Simulation summary

* tetragonal CuInMnNi (P4/mmm), (2+2) SL: PET-OMat-S (machine-learned potential) polycrystalline shear modulus in the Voigt-Reuss-Hill approximation 28.48 GPa, VRH-averaged elastic modulus E 79.08 GPa, VRH Poisson's ratio 0.388, longitudinal sound velocity vl (polycrystalline) 4.285 km/s, polycrystalline shear wave velocity 1.831 km/s, Debye temperature from elastic constants 254.0 K
* monoclinic C2TiVW2 (Pm): PET-MAD-S 1.6 (machine-learned potential) polycrystalline shear modulus in the Voigt-Reuss-Hill approximation 104.2 GPa, VRH-averaged elastic modulus E 276.6 GPa, maximum zone-centre vibrational frequency of the computational cell 756.5 cm-1, VRH Poisson's ratio 0.327, longitudinal sound velocity vl (polycrystalline) 6.003 km/s, polycrystalline shear wave velocity 3.042 km/s
* triclinic IrMo2Nb2PtW2 (P1), (2+2) SL: PET-OMat-S (machine-learned potential) polycrystalline shear modulus in the Voigt-Reuss-Hill approximation 95.09 GPa, VRH-averaged elastic modulus E 253.0 GPa, maximum zone-centre vibrational frequency of the computational cell 297.0 cm-1, VRH Poisson's ratio 0.330, longitudinal sound velocity vl (polycrystalline) 5.102 km/s, polycrystalline shear wave velocity 2.568 km/s
* InSb-I: PET-OMat-S (machine-learned potential) polycrystalline shear modulus in the Voigt-Reuss-Hill approximation 16.38 GPa, VRH-averaged elastic modulus E 42.90 GPa, elastic modulus C11 50.09 GPa, elastic modulus C12 31.17 GPa, elastic modulus C44 23.66 GPa, VRH Poisson's ratio 0.309; vs experiment: shear modulus 24.2 GPa (zincblende, isotropic polycrystal average), Young's modulus 61.9 GPa (zincblende, isotropic polycrystal average), C11 66 GPa (zincblende), C12 36.7 GPa (zincblende, 298 K), C44 30.2 GPa (ZnS type, single crystal, adiabatic), Poisson's ratio 0.298 (isotropic average of measured elastic constants)
* monoclinic Si2TiZr (P21/m), (2+2) SL: PET-OMat-S (machine-learned potential) polycrystalline shear modulus in the Voigt-Reuss-Hill approximation 88.54 GPa, VRH-averaged elastic modulus E 219.6 GPa, maximum zone-centre vibrational frequency of the computational cell 408.6 cm-1
* monoclinic GaN6Sc4Y (P2/c), (2+2) SL: MACE-MPA-0 (machine-learned potential) polycrystalline shear modulus in the Voigt-Reuss-Hill approximation 110.1 GPa, VRH-averaged elastic modulus E 272.9 GPa, VRH Poisson's ratio 0.240, longitudinal sound velocity vl (polycrystalline) 8.063 km/s, polycrystalline shear wave velocity 4.718 km/s, Debye temperature from elastic constants 683.7 K
* Zr2MoWGe4Si4 (Pmc21), 2 + 2 superlattice: PET-OMAD-S (machine-learned potential) polycrystalline shear modulus in the Voigt-Reuss-Hill approximation 90.13 GPa, VRH-averaged elastic modulus E 225.5 GPa, VRH Poisson's ratio 0.251, longitudinal sound velocity vl (polycrystalline) 5.908 km/s, polycrystalline shear wave velocity 3.407 km/s, Debye temperature from elastic constants 452.5 K
* SnPbSi2Ge4 (P3m1), 1 + 1 superlattice: PET-OMAD-S (machine-learned potential) polycrystalline shear modulus in the Voigt-Reuss-Hill approximation 29.64 GPa, VRH-averaged elastic modulus E 75.78 GPa, elastic modulus C11 96.97 GPa, elastic modulus C12 39.33 GPa, elastic modulus C13 30.64 GPa, elastic modulus C33 118.1 GPa
* orthorhombic AsGa2In2P2Sb (Pmm2), (1+1) SL: MACE-MPA-0 (machine-learned potential) polycrystalline shear modulus in the Voigt-Reuss-Hill approximation 26.34 GPa, VRH-averaged elastic modulus E 68.68 GPa, VRH Poisson's ratio 0.304, HV (empirical estimate) 3.978 GPa, longitudinal sound velocity vl (polycrystalline) 4.361 km/s, polycrystalline shear wave velocity 2.316 km/s
* HfSnCl8 (P-1), 2 + 2 superlattice: PET-OMAD-S+D3(BJ) (machine-learned potential) polycrystalline shear modulus in the Voigt-Reuss-Hill approximation 7.98 GPa, VRH-averaged elastic modulus E 20.02 GPa, VRH Poisson's ratio 0.254
* tetragonal S2SeTeZn4 (P-4m2), (1+1) SL: Stillinger-Weber (force field) polycrystalline shear modulus in the Voigt-Reuss-Hill approximation 35.17 GPa, VRH-averaged elastic modulus E 93.41 GPa, elastic modulus C11 153.2 GPa, elastic modulus C12 59.39 GPa, elastic modulus C13 70.35 GPa, elastic modulus C33 112.7 GPa
* monoclinic CoCu2Ni (P2/m), (1+1) SL: EAM (force field) polycrystalline shear modulus in the Voigt-Reuss-Hill approximation 60.12 GPa, VRH-averaged elastic modulus E 157.9 GPa
* Ag2GaAlSe4 (I-4): PET-OMAD-S (machine-learned potential) polycrystalline shear modulus in the Voigt-Reuss-Hill approximation 14.09 GPa, VRH-averaged elastic modulus E 39.11 GPa, elastic modulus C11 73.87 GPa, elastic modulus C12 53.89 GPa, elastic modulus C13 50.18 GPa, elastic modulus C33 67.21 GPa
* cubic BaCl2 (Fm-3m): PET-MAD-S 1.6 (machine-learned potential) polycrystalline shear modulus in the Voigt-Reuss-Hill approximation 12.47 GPa, VRH-averaged elastic modulus E 33.00 GPa, elastic modulus C11 52.79 GPa, elastic modulus C12 20.29 GPa, elastic modulus C44 10.44 GPa, VRH Poisson's ratio 0.323
* tetragonal Al2CuNi2RuTi2 (P4mm), (1+1) SL: PET-OMat-S (machine-learned potential) polycrystalline shear modulus in the Voigt-Reuss-Hill approximation 61.22 GPa, VRH-averaged elastic modulus E 162.4 GPa, elastic modulus C11 218.7 GPa, elastic modulus C12 124.5 GPa, elastic modulus C13 129.7 GPa, elastic modulus C33 197.0 GPa
* rhombohedral Ba2O6SnTa (R-3m), (2+2) SL: MACE-MPA-0 (machine-learned potential) polycrystalline shear modulus in the Voigt-Reuss-Hill approximation 54.83 GPa, VRH-averaged elastic modulus E 134.4 GPa, VRH Poisson's ratio 0.226, longitudinal sound velocity vl (polycrystalline) 4.627 km/s, polycrystalline shear wave velocity 2.753 km/s, Debye temperature from elastic constants 364.9 K